Calculated properties

formula; symmetry; theory; shear modulus [GPa]; Young's modulus [GPa]; Poisson ratio; density [g/cm³]; hydrostatic bulk modulus [GPa]; universal anisotropy index; lab value
Ag5(AsO4)Se; P4/nmm; r2SCAN; 20.1; 54.6; 0.36; 7.00; 64.5; 0.22; -
Rb3TeO4F; No. 215; r2SCAN; 11.0; 29.1; 0.32; 3.78; 27.5; 0.68; -
Zr4Zn2S; No. 12; r2SCAN; 48.5; 128; 0.32; 6.45; 115; 2.1; -
La8Rh3Ir2; C2/m; r2SCAN; 16.1; 42.0; 0.31; 7.29; 34.2; 0.34; -
SrVTeO6; P-31c; r2SCAN; 44.9; 118; 0.31; 4.87; 92.4; 1.6; -
potassium vanadyl phosphate; No. 19; r2SCAN+U; 21.7; 55.0; 0.27; 2.85; 39.2; 0.53; -
La4CoAu2; No. 12; r2SCAN; 11.9; 32.9; 0.38; 8.28; 44.6; 1.5; -
CaGd2O4; No. 62; r2SCAN; 56.0; 141; 0.26; 7.02; 86.6; 0.67; -
indium(III) selenide; No. 167; r2SCAN+rVV10; 19.9; 54.4; 0.37; 6.08; 68.8; 0.39; "In2Se3 (beta' (monoclinic, layered), C2/m): bulk modulus = 41.7 GPa (powder, synchrotron XRD in diamond anvil cell); In2Se3 (phase not stated): density = 5.67 g/cm³ (300 K)"
Ba2AgAu4Zn3; No. 115; r2SCAN; 15.9; 44.0; 0.39; 9.80; 65.4; 1.1; -
HfTiO4; P1; r2SCAN; 76.4; 202; 0.32; 7.18; 178; 0.83; "HfTiO4 (Pbcn): density = 7.21 g/cm³; HfTiO4 (columbite-type (alpha-PbO2), disordered cations, Pbcn): bulk modulus = 147 GPa (ceramic, 300 K, high-pressure x-ray diffraction)"
CaAg5Al7; Imm2; r2SCAN; 52.6; 132; 0.26; 5.55; 91.8; 0.03; -
Li7Nb12O24; P-1; r2SCAN; 71.7; 180; 0.26; 5.49; 98.6; 4.4; -
ScInSe2; R-3m; r2SCAN+rVV10; 28.5; 71.2; 0.25; 5.27; 47.8; 0.68; -
Mg2Zn11; No. 200; r2SCAN; 46.4; 117; 0.27; 6.46; 83.3; 0.03; -
Ag4AlSn; No. 123; r2SCAN; 16.0; 45.3; 0.42; 8.77; 89.0; 1.8; -
Mg4IrSn; No. 2; r2SCAN; 14.8; 39.6; 0.34; 5.14; 37.7; 4.6; -
CaTi2Pt2; No. 139; r2SCAN; 43.2; 116; 0.34; 8.70; 123; 0.10; -
MnFe6P4; No. 187; r2SCAN; 75.3; 192; 0.28; 6.78; 140; 0.70; -
Ca2Pd4Ga3Ge; No. 115; r2SCAN; 12.1; 34.5; 0.43; 6.97; 59.8; 14; -
Pt5Te4; P21/c; r2SCAN; 40.8; 110; 0.35; 12.5; 124; 1.1; -
BaMg5Au3; No. 63; r2SCAN; 18.5; 49.7; 0.34; 6.62; 52.2; 0.48; -
L21 ScCu2Al; -; r2SCAN; 57.0; 147; 0.29; 5.66; 119; 0.66; -
Sr2PdPtN2; No. 47; r2SCAN; 45.4; 118; 0.30; 7.43; 91.0; 1.9; -